First-principles data

tetragonal CuHg₂GaS₄ (I4̄); Boltzmann equation in r²SCAN; fraction of the phonon thermal conductivity carried by interband tunneling at room temperature (r2SCAN BTE) 11.40 %; r2SCAN Boltzmann-equation mean phonon linewidth relative to frequency at room temperature 3.68 %
Nb5W3 (P4/mmm); r²SCAN, from the optical spectrum; ωp,intra 7.21 eV
2H-BaNiO3 (P63/mmc); AMSET without the carriers' screening of phonons (r²SCAN's bands fitted to HSE06's, with spin-orbit coupling); polar optical phonon (POP) fraction of intrinsic electron scattering at 600 K 99 %; AMSET n-type PF_best/PF_worst at 600 K and the optimal doping for the best axis 3.4; peak n-type thermoelectric power factor S²σ at 600 K along the most favorable axis, from AMSET 6.6 μW/(cm K²); AMSET n-type conductivity at 600 K for n = 10¹⁹ cm⁻³ 1 S/cm; AMSET-calculated mobility at 600 K for an electron concentration of 10¹⁹ cm⁻³ 1 cm²/(V s)
monoclinic ScTi₂O₅ (C2/c); r2SCAN; calculated Eg 0.0 eV
gamma-Sn₃N₄; r²SCAN+rVV10; maximum M2 (longitudinal acoustic mode) 19.58 10⁻¹⁵ s³/kg; maximum n⁷p²/(ρv) for Brillouin scattering 965 10⁻⁹ m² s/kg; mean refractive index change per unit pressure -12.18 10⁻³ per GPa; highest photoelastic stress coefficient 6.40 per TPa
cubic PbPtTe (P2₁3), element: Te; PBEsol, harmonic; 1D u_rms (Te, 298 K, PBEsol) 0.0804 Å
tetragonal LaNb₂Ge₂ (I4/mmm), (1 0 5) slab; r2SCAN; surface energy 1.6 J/m2
tetragonal YZr₂N₃ (I4/mmm); r2SCAN; r2SCAN resistivity of a square wire of width 8 nm at room temperature, including any spin-orbit correction 32.3 uOhm cm; Drude momentum relaxation time of electrons at room temperature in r2SCAN, with any spin-orbit coupling correction included 5.5 fs; electrical resistivity due to phonon scattering at 77 K in the Ziman approximation, using r2SCAN with any correction for spin-orbit interaction 2.18 uOhm cm; plasma frequency (r2SCAN, with any SOC correction) 6.29 eV; temperature coefficient of the phonon-limited resistivity at room temperature (r2SCAN, with any spin-orbit correction) 0.421 % per K; resistivity anisotropy ρ_max/ρ_min (r2SCAN, with any spin-orbit correction) 1.26
orthorhombic La₂Cu₂Al (Immm); r2SCAN; E_form -0.3 eV per atom
L12 Zr₃Al; r2SCAN; mean atomic volume 21 Å³/atom; vs observed: volume 21.18 Å³/atom (diffraction)
β-NaFeO2-type MgSiN₂; HSE06; calculated minimum direct band gap 5.98 eV; vs observed: MgSiN2 (Pna21): smallest direct gap 6.35 eV (film, optical transmittance)
monoclinic NaCu(SO₄)F (C2/c); Boltzmann equation in r²SCAN+U; average frequency-normalised phonon broadening at room temperature at the r2SCAN+U level 13.3 %